{"compound": "Sc2Co3As4", "space_group": "I4/mmm", "method": "PBE", "net magnetization [Bohr magnetons per atom]": 0.00}
{"compound": "MnNiPI", "space_group": "P3m1", "method": "PBEsol", "net magnetization [Bohr magnetons per atom]": 0.76}
{"compound": "chalcopyrite MgSiP2", "system": "+3% biaxial strain parallel to (001), zero out-of-plane strain", "method": "PBE", "lowest zone-centre optic mode frequency (negative when imaginary) [cm-1]": 132.4, "mean electronic dielectric constant ε∞": 8.767, "static refractive index n(0) averaged over directions": 2.961, "experiment": "unstrained MgSiP2 (I-42d): electronic permittivity = 7.622 (single crystal, along c, ellipsometry)"}
{"compound": "L12 Fe3Ga", "system": "-0.8% uniaxial deformation along [001]", "method": "PBE", "atomic volume [Å^3/atom]": 12.2, "experiment": "unstrained Fe3Ga (Pm-3m): volume = 12.67 Å³/atom (diffraction)"}
{"compound": "tetragonal In1 O6 Sr2 Ta1", "space_group": "I4/m", "method": "LDA", "remark": "doubtful: it includes the strain energy of another functional's geometry", "total-energy difference E − E_C2/m [meV per atom]": 3.87}
{"compound": "cubic C3 Si5", "space_group": "P-43m", "system": "(001) in-plane biaxial strain of -1.5%", "method": "non-SCC DFTB (tight binding)", "remark": "without LO-TO splitting", "highest Γ-point phonon frequency [cm-1]": 755}
{"compound": "orthorhombic Co3 Ni1 Si8", "space_group": "Cmmm", "system": "(001) in-plane biaxial strain of -1.6%", "method": "PBEsol", "longest Ni–X distance (X = first-shell neighbor) [angstrom]": 2.316, "strain component in the direction normal to (001) [%]": 1.248}
{"compound": "rock-salt GeS", "space_group": "Fm-3m", "method": "PBEsol", "mass density [g cm⁻³]": 4.576, "avg. NN distance rNN [angstrom]": 2.668, "lattice parameter a [angstrom]": 5.336, "average of the 6 shortest interatomic distances from the S site [angstrom]": 2.668, "experiment": "GeS (amorphous): density = 3.31 g/cm³ (freshly precipitated powder)"}
{"compound": "monoclinic Al3 Cu1 Ti2", "space_group": "Cm", "method": "PBE", "computed VBM–CBM gap [eV]": 0.00}
{"compound": "NiAs-type CrTe", "system": "+1% uniaxial deformation along [11-20]", "method": "r2SCAN", "D(E) averaged from about 0.2 eV below to about 0.2 eV above EF [states/eV per atom]": 0.363, "Fermi velocity averaged over the Fermi surface [10⁵ m/s]": 4.158, "spin polarisation near the Fermi level [%]": 99.86, "largest local magnetic moment (spin contribution) [Bohr magnetons]": 3.852, "E_strain [meV per atom]": 0.309, "uniaxial stress (+ tensile, − compressive) [GPa]": 0.439, "experiment": "unstrained CrTe (NiAs type, P63/mmc): ordered moment = 2.45 μB (for Cr)"}
{"compound": "trigonal Cl6 Cs2 Cu1 Sc1", "space_group": "P-3m1", "method": "LDA", "remark": "doubtful: it includes the strain energy of another functional's geometry", "formation energy per atom [eV/atom]": -1.99}
{"compound": "cubic Co7 Ge6 Zr4", "space_group": "Im-3m", "method": "PBEsol", "formation energy per atom [eV/atom]": -0.70}